Task: estimate the LDA result for the neutral S self-interstitial in W2S2SeTe (P3m1, #156) (24 atoms/cell) (remark: doubtful: the cells may differ in a second way, such as a distortion that only some of them made, so their differences needn't come from the stated change).
Answer: computed gap between filled and empty levels 0.000 eV

Q: What does PBEsol give for the (11-20) surface of Ni2AuAlSb2 (R3m) (4.2 Å film)?
A: The mean distance to the nearest neighbour is 2.436 Å, the distance between the film's outermost nuclei is 2.377 Å and the shortest distance between two atoms is 2.339 Å.

Q: What does WC give for the W2MoSi6 (100) surface (C2/m, #12) (d_slab = 11.7 Å)?
A: The computed band gap is 0.00 eV.

Q: What does SevenNet-l3i5+D3(BJ) (machine-learned potential) give for InBiPCl (R3m, #160) (remark: without LO-TO splitting)?
A: The highest zone-center phonon is 241 cm-1.

Q: What does PBEsol give for the Mo2Ni3P (10-10) surface (P6_3/mmc, #194) (d_slab = 4.1 Å)?
A: The computed band gap is 0.00 eV.

Task: estimate the r2SCAN result for the (010) surface of GeSi2N4 (P21/m) (7.4 Å film).
Answer: electron affinity 4.66 eV

Task: estimate the SevenNet-l3i5 (machine-learned potential) result for a neutral O interstitial in SiC (P-6m2) (36-atom cell, Si-rich) (remark: doubtful: it includes the strain energy of another functional's geometry).
Answer: formation energy -6.42 eV

Experimentally, In (I4/mmm) has a volume of 26.02 Å³/atom (diffraction).
Q: What does PBE give for In (I4/mmm)?
A: The volume is 27.5 Å³/atom.

Task: estimate the r2SCAN result for P substituting for N (site 6 of 6) in In2Ga3AlN6 (P3m1) (1 in 24).
Answer: lattice constant a 3.312 Å, lattice constant c 16.30 Å, mean distance from the doped site to its 4 nearest neighbours 2.213 Å and change in volume per atom 2.713 %

Task: estimate the PBEsol result for Mg5S4Te (R-3m, #166).
Answer: volume 18.9 Å³/atom

Task: estimate the r²SCAN+rVV10 result for LaLuZr2O7 (Imma, #74).
Answer: electron effective mass 0.67 m_e

Q: What does PBE give for Pb4Se3S (Pm-3m, #221)?
A: The highest zone-centre vibration of the computed cell is 86.71 cm⁻¹.